Computed values

## In2Al3P2As3 in Imm2
revPBE+D3(BJ) results
computed band gap: 1.43 eV

## CsPb2Cl5 in I4/mcm
HSE06@PBE results
computed band gap: 4.74 eV
lab value: optical gap 4.27 eV (from a direct Tauc plot, at an unstated temperature, by optical absorption, on a thin single-crystal plate)

## PtSiC in F-43m
TPSS results
computed band gap: 0.00 eV

## FeTe2 in P-3m1
LAK results
remark: not the ground state
computed band gap: 0.00 eV
lab value: FeTe2 (Pnnm): band gap 0.92 eV (thermal gap)

## Pd7Cu3 in C2
revPBE results
computed band gap: 0.00 eV

## MgZnO2 in Cm, Cm order with 50% unlike pairs
HSE06 results
computed band gap: 3.64 eV
lab value: Mg0.5Zn0.5O (alloy): band gap 4.5 eV (film)

## NaZnHBr2 in Pmmm
PBEsol results
computed band gap: 1.50 eV

## BiSbTe in P3m1
optB88-vdW results
computed band gap: 0.00 eV